{"compound": "CsNaTeSe", "space_group": "P3m1", "method": "r2SCAN meta-GGA", "electron effective mass [m_e]": 0.40}
{"compound": "Y5CN4", "space_group": "I4/m", "method": "GGA-PBEsol", "electronic density of states near the Fermi level (within about 0.2 eV) [states/eV per atom]": 0.352}
{"compound": "Sc4Te3Se", "space_group": "Cmmm", "system": "Imma order with 42% unlike pairs", "method": "DFT-LDA", "remark": "doubtful: it includes the strain energy of another functional's geometry", "ΔHf [eV per atom]": -1.31}
{"compound": "Sn7Se5Te2", "space_group": "R-3m", "system": "+1.12% shear strain between [0001] and [1-100]", "method": "r2SCAN meta-GGA", "strain-induced change in total energy [meV atom⁻¹]": 0.530, "τ [GPa]": 0.524}
{"compound": "YNi2P2", "space_group": "Fddd", "method": "HSE06 hybrid DFT", "mean atomic volume [Å3/atom]": 14.7}
{"compound": "Ta2MoO8", "space_group": "Cmm2", "method": "GGA-PBEsol", "remark": "without LO-TO splitting", "top zone-centre optical mode [1/cm]": 954}
{"compound": "HfSi5N8", "space_group": "I-4", "method": "GW (G₀W₀@r2SCAN)", "computed electronic band gap [eV]": 4.82}
{"compound": "tetrataenite (NiFe)", "system": "+2.25% shear, axes [001] and [110]", "method": "DFT-LDA", "magnetic moment [Bohr magnetons per atom]": 1.51, "observed": "unstrained Fe0.5Ni0.5 (alloy, Fm-3m): saturation moment per atom 1.65 μB (magnetisation)"}
{"compound": "MnGa4", "space_group": "Im-3m", "system": "+1.5% shear, axes [110] and [001]", "method": "v2-sregTM", "remark": "not the ground state", "magnetic moment [Bohr magnetons per atom]": 0.16}
{"compound": "GeS2", "space_group": "I-42d", "system": "-3% uniaxial strain along [001]", "method": "HSE06 hybrid DFT", "computed minimum vertical band gap [eV]": 3.897, "strain-induced change in total energy [meV atom⁻¹]": 1.419, "uniaxial stress (tension positive) [GPa]": -0.595}
{"compound": "Cs2TlAlCl6", "space_group": "Fm-3m", "method": "PET-OMAD-S+D3(BJ) (machine-learned potential)", "incompressibility [GPa]": 27}
{"compound": "CoPt3Ni4", "space_group": "Imm2", "system": "-1% biaxial strain parallel to (100)", "method": "PET-OMat-S (machine-learned potential)", "mean atomic volume [Å3/atom]": 12.6}
{"compound": "CrGaF6", "space_group": "R-3", "method": "GGA-PBEsol", "remark": "doubtful", "avg. NN distance at the Ga site (6 neighbors) [Å]": 1.901}
{"compound": "CeSb5", "space_group": "C2/m", "method": "PET-OMat-S (machine-learned potential)", "ΔHf [eV per atom]": -0.27}
{"compound": "C28H14O6", "space_group": "P21/c", "method": "MVS", "directional harmonic mean hole mass ⟨1/mh*⟩⁻¹ [m_e]": 2.974}
{"compound": "ScHf2VC4", "space_group": "P2/m", "system": "-1.5% biaxial strain parallel to (010)", "method": "r2SCAN meta-GGA", "computed electronic band gap [eV]": 0.00}
{"compound": "RhNiTi2Al4", "space_group": "Imm2", "method": "r2SCAN meta-GGA", "mean atomic volume [Å3/atom]": 14.3}
{"compound": "Hf7AlN2", "space_group": "Fm-3m", "method": "BEEF-vdW", "Hill-averaged Poisson ratio": 0.301, "isotropic aggregate VP [km s⁻¹]": 4.520, "S-wave velocity of the polycrystalline material [km s⁻¹]": 2.412, "elastic-constant Debye temperature TD [K]": 307.2}
{"compound": "Ca5PdAu4", "space_group": "P4/mmm", "method": "GGA-PBEsol", "elastic constant C44 [GPa]": 27.48, "Hill-averaged Poisson ratio": 0.324, "isotropic aggregate VP [km s⁻¹]": 3.280, "S-wave velocity of the polycrystalline material [km s⁻¹]": 1.676, "elastic-constant Debye temperature TD [K]": 198.3}
{"compound": "coesite (silicon(IV) oxide)", "space_group": "C2/c", "method": "evGW@r2SCAN", "computed minimum vertical band gap [eV]": 9.839, "observed": "SiO2 (P42/mnm): optical gap 8.75 eV (single crystal, 290 K, optical absorption threshold)"}
{"compound": "Pt4In3Ga", "space_group": "I4/mmm", "method": "PET-OMAD-S (machine-learned potential)", "lowest q = 0 optical phonon frequency ν_opt (minus sign if imaginary) [1/cm]": 24.67}
{"compound": "U2NiHgSn2", "space_group": "P-6m2", "method": "HSE06 hybrid DFT", "computed electronic band gap [eV]": 0.00}
{"compound": "Mo3W3Sn2", "space_group": "R-3", "method": "GGA-PBEsol", "electronic density of states near the Fermi level (within about 0.4 eV) [states/eV per atom]": 0.545, "Hill-averaged shear modulus GH [GPa]": 115.1, "Hill-averaged Young's modulus [GPa]": 298.8, "elastic constant C11 [GPa]": 393.6, "elastic constant C12 [GPa]": 164.8, "elastic constant C13 [GPa]": 183.7}
{"compound": "La3GeS2", "space_group": "C2/c", "method": "GGA-PBEsol", "mean atomic volume [Å3/atom]": 26.2}
{"compound": "BaFeCoP2O8", "space_group": "R3", "method": "CHGNet 0.3.0 (machine-learned potential)", "Hill-averaged shear modulus GH [GPa]": 22.03, "Hill-averaged Young's modulus [GPa]": 57.97, "elastic constant C11 [GPa]": 107.2, "elastic constant C12 [GPa]": 55.32, "elastic constant C13 [GPa]": 31.89, "elastic constant C33 [GPa]": 56.31}
{"compound": "NbZn2Al", "space_group": "P4/mmm", "method": "MS-B86bl", "electronic density of states near the Fermi level (within about 0.2 eV) [states/eV per atom]": 0.234, "avg. Fermi velocity vF [10⁵ m/s]": 6.768}
{"compound": "SmAg2Zn", "space_group": "R-3m", "method": "GGA-PBEsol", "remark": "doubtful", "electronic density of states near the Fermi level (within about 0.2 eV) [states/eV per atom]": 3.088}
{"compound": "Ag4Ga4S6TeSe", "space_group": "P1", "method": "r2SCAN meta-GGA", "directional harmonic mean hole mass ⟨1/mh*⟩⁻¹ [m_e]": 0.435}
{"compound": "AlB4N2P3", "space_group": "R3m", "method": "r2SCAN+rVV10", "computed electronic band gap [eV]": 0.00}
{"compound": "La2S2HF", "space_group": "Pmmn", "method": "PET-MAD-S 1.6+D3(BJ) (machine-learned potential)", "mean atomic volume [Å3/atom]": 18.6}
{"compound": "RbNbO3", "space_group": "R3m", "system": "on the lattice of KNbO3", "method": "HSE06 hybrid DFT", "computed electronic band gap [eV]": 3.86}
{"compound": "Zn4SSeTe2", "space_group": "C2/m", "method": "GGA-PBEsol", "electronic density of states near the Fermi level (within about 0.2 eV) [states/eV per atom]": 0.271}